Computed values

Calculations on PdSr [Pm-3m, #221] with PBE yield a cell volume per atom of 26.1 A^3/atom.
Calculations on As2O7Zr [P21/c, #14] with r2SCAN yield a net magnetization of 0.00 μB per atom.
Calculations on BP doped to 10^19.6 cm⁻³ with beryllium, grown at 1100 °C in 10^−1 bar of hydrogen with the anion chemical potential a fraction 0.5 of the way from the anion-poor to the anion-rich limit, and subsequently annealed at 700 °C with r2SCAN yield a base-10 logarithm of the hole concentration per cm³ of 19.60, an acceptor level E_A of 0.0727 eV, a common logarithm of the solubility per cubic centimeter of 19.13 and a supersaturation of the dopant of 0.247 eV.
With r2SCAN, we obtain for Y2Ru5B4 [Fmmm] an E_form of -0.54 eV per atom.
With PBE, we obtain for a (0001)-oriented surface of Au3BaSi3Y2 [P-6m2, #187] a specific surface energy of 0.79 J/m².
With r2SCAN, we obtain for the (101) surface of KRhGe [Pnma] a specific surface energy of 0.29 J/m².
With LDA, we obtain for AlBa3F5Sn [R3m, #160] a net magnetization of 0.00 μB per atom.
In the lab, As2Ru (Pnnm) shows a volume of 16.61 Å³/atom (diffraction). Calculations on anduoite (As2Ru) with r2SCAN+rVV10 yield a cell volume per atom of 16.7 A^3/atom.
Calculations on CuKS3Zr [Cmcm, #63] with r2SCAN yield a theoretical density of 3.71 g/cm3 and a cohesive energy of the solid of 4.71 eV per atom.
With PBE, we obtain for the (001) surface of CsNi2P2 [I4/mmm] (no spin) a specific surface energy of 0.26 J/m².
Calculations on HgN2Ti [P63/mmc, #194] with r2SCAN yield a cell volume per atom of 13.1 A^3/atom.
With r2SCAN, we obtain for ordered LiGa0.9375Al0.0625O2 [R-3m, #166] a theoretical density of 5.04 g/cm3, an energy above the convex hull of competing phases of 35 meV atom⁻¹ and a cohesive energy of the solid of 4.74 eV per atom.
With r2SCAN+rVV10, we obtain for Gd2S2Te [Immm, #71] a cell volume per atom of 30.9 A^3/atom.
With r2SCAN, we obtain for Pa2Sb [I4/mmm, #139] a maximum local magnetic moment of 0.75 μ_B, a magnetization of 0.22 T, a magnitude of the spin polarization at the Fermi level of 7 % and an energy of the lowest non-ferromagnetic order relative to the ferromagnetic state of 14 meV per magnetic atom.
Calculations on three-coordinated fluorine with two neighboring scandium atoms in a 2.3 nm HfO2 dielectric (1 nm SiO2 underlayer, +0.2 V dipole) with PBEsol yield an equivalent oxide thickness t_eq of 1.52 nm.
With PBE, we obtain for IIr2Y2 [P-6m2, #187] a net magnetization of 0.00 μB per atom.